Calculated properties

formula; space group; system; theory; remark; result; observed
B2 RuTi; -; neutral Ru vacancy, 32-site supercell; r²SCAN; -; density of electronic states g(E) within roughly 0.4 eV on either side of the Fermi level 0.336 states/eV per atom; -
Si4Ge3C; P-43m; -; GGA-PBE; -; "density of electronic states g(E) within roughly 0.4 eV on either side of the Fermi level 0.096 states/eV per atom; energy of mixing ΔE_mix (reference states: SiC and SiGe, both in space group F-43m) 268.3 meV per atom"; -
MoN; P63/mmc; Ti substituting for Mo (site 1 of 2), 1 in 16; GGA-PBE; -; density of electronic states g(E) within roughly 0.4 eV on either side of the Fermi level 0.377 states/eV per atom; -
PtBaSb; P-6m2; Fe-on-Pt substitution, substitution level 1/8; GGA-PBE; -; "density of electronic states g(E) within roughly 0.4 eV on either side of the Fermi level 0.565 states/eV per atom; spin polarization near E_F -10.97 %; total spin moment per cell 3.174 μB; maximum atom-resolved spin moment 2.709 μB"; -
RuCo2Ni2; R-3m; -; AM05; -; "density of electronic states g(E) within roughly 0.4 eV on either side of the Fermi level 1.371 states/eV per atom; spin polarization near E_F -35.21 %; maximum atom-resolved spin moment 1.660 μB"; -
Mo2W2SeTe7; Pm; -; rev-vdW-DF2; -; density of electronic states g(E) within roughly 0.4 eV on either side of the Fermi level 0.319 states/eV per atom; -
Ag6ZnSi; Pmm2; In substituting for Zn, 1 in 4; GGA-PBE; -; density of electronic states g(E) within roughly 0.4 eV on either side of the Fermi level 0.286 states/eV per atom; -
Sn2Ag3Au3; P-6m2; neutral Sn vacancy (site 2 of 2), 24-site supercell; GGA-PBE; doubtful; density of electronic states g(E) within roughly 0.4 eV on either side of the Fermi level 0.274 states/eV per atom; -
FeNi3; P4/mmm; with +2.4% equibiaxial strain applied parallel to (001); revPBE; -; "density of electronic states g(E) within roughly 0.4 eV on either side of the Fermi level 0.802 states/eV per atom; spin polarization near E_F -59.62 %; maximum atom-resolved spin moment 2.852 μB"; unstrained FeNi3 (Pm-3m): ordered moment = 2.97 μB (for Fe, neutron diffraction)
WTaS2Se2; P3m1; -; r2SCAN+D3(BJ)+SOC; -; density of electronic states g(E) within roughly 0.4 eV on either side of the Fermi level 0.330 states/eV per atom; -
BiAu2; Fd-3m; neutral Au vacancy, 24-site supercell; GGA-PBEsol; doubtful; density of electronic states g(E) within roughly 0.4 eV on either side of the Fermi level 0.271 states/eV per atom; -
SnInPBr; R3m; -; LDA; -; density of electronic states g(E) within roughly 0.4 eV on either side of the Fermi level 0.375 states/eV per atom; -
Mo3NbS7Se; P3m1; neutral Nb-on-Mo antisite defect (site 2 of 3), 36-site supercell; PBE+D3(BJ); doubtful; density of electronic states g(E) within roughly 0.4 eV on either side of the Fermi level 0.282 states/eV per atom; -
Ge4SnC3; P3m1; neutral C vacancy (site 3 of 3), 32-site supercell; GFN1-xTB (tight binding); -; density of electronic states g(E) within roughly 0.4 eV on either side of the Fermi level 0.214 states/eV per atom; -
WZrS4; P-6m2; vanadium-on-Zr substitution, substitution level 1/4; PBE+D3(BJ); -; "density of electronic states g(E) within roughly 0.4 eV on either side of the Fermi level 0.248 states/eV per atom; spin polarization near E_F 37.26 %; total spin moment per cell 1.282 μB; maximum atom-resolved spin moment 0.835 μB"; -
ZnAl3C3; R3m; Cd substituting for Zn, 14.3% Cd; GGA-PBEsol; doubtful; density of electronic states g(E) within roughly 0.4 eV on either side of the Fermi level 0.389 states/eV per atom; -
VTiCN; R3m; neutral C vacancy, 28-site supercell; GGA-PBE; -; density of electronic states g(E) within roughly 0.4 eV on either side of the Fermi level 0.486 states/eV per atom; -
Ag3Al; Pm-3m; neutral Al-on-Ag antisite defect, 32-site supercell; GGA-PBE; -; density of electronic states g(E) within roughly 0.4 eV on either side of the Fermi level 0.312 states/eV per atom; -
VTiBe4; F-43m; Zr-on-Ti substitution, 25% Zr substitution; LDA; -; "density of electronic states g(E) within roughly 0.4 eV on either side of the Fermi level 0.860 states/eV per atom; spin polarization near E_F -15.23 %; total spin moment per cell 4.854 μB; maximum atom-resolved spin moment 0.764 μB"; -
Nb4AsP3; Pmm2; Si-on-As substitution, substitution level 1/4; GGA-PBE; -; density of electronic states g(E) within roughly 0.4 eV on either side of the Fermi level 0.328 states/eV per atom; -
FeCo2NiB2; Cm; Cr substituting for Fe, 1 in 6; GGA-PBEsol; -; "density of electronic states g(E) within roughly 0.4 eV on either side of the Fermi level 1.030 states/eV per atom; spin polarization near E_F -35.14 %; total spin moment per cell 19.32 μB; maximum atom-resolved spin moment 1.871 μB"; -
GeSiCSn; R3m; N-on-C substitution, substitution level 1/7; r²SCAN; -; density of electronic states g(E) within roughly 0.4 eV on either side of the Fermi level 0.107 states/eV per atom; -
Ga2PdPtLi4; R3m; -; GGA-PBE; -; density of electronic states g(E) within roughly 0.4 eV on either side of the Fermi level 0.326 states/eV per atom; -
hexagonal HfB2; -; -; revPBE; -; density of electronic states g(E) within roughly 0.4 eV on either side of the Fermi level 0.095 states/eV per atom; -
BiInCa4; P4mm; -; SCAN; doubtful; density of electronic states g(E) within roughly 0.4 eV on either side of the Fermi level 0.630 states/eV per atom; -
face-centered cubic Pd; -; neutral interstitial H atom, 27-site supercell; GGA-PBE; doubtful; density of electronic states g(E) within roughly 0.4 eV on either side of the Fermi level 1.538 states/eV per atom; -
Ti2CGe MAX phase; -; -; GGA-PBEsol; doubtful: the average over energy may be far from the value at the Fermi level itself, and can even change the other way; density of electronic states g(E) within roughly 0.4 eV on either side of the Fermi level 0.416 states/eV per atom; -
Ac; Fm-3m; -; r²SCAN; -; "density of electronic states g(E) within roughly 0.4 eV on either side of the Fermi level 1.599 states/eV per atom; elastic stiffness c11 31.32 GPa; elastic stiffness c44 16.66 GPa"; -
Ru2Pt; R32; Ni substituting for Pt, 25% Ni; GGA-PBE; -; density of electronic states g(E) within roughly 0.4 eV on either side of the Fermi level 1.108 states/eV per atom; -
TaWS3Se; P3m1; neutral Se vacancy, 24-atom cell; PBE+D3(BJ); -; density of electronic states g(E) within roughly 0.4 eV on either side of the Fermi level 0.407 states/eV per atom; -
fcc Ir; Fm-3m; neutral Ir interstitial, 27-atom cell; GGA-PBEsol; -; density of electronic states g(E) within roughly 0.4 eV on either side of the Fermi level 0.911 states/eV per atom; -
Ti2InC; P63/mmc; -; GGA-PBEsol; -; density of electronic states g(E) within roughly 0.4 eV on either side of the Fermi level 0.363 states/eV per atom; -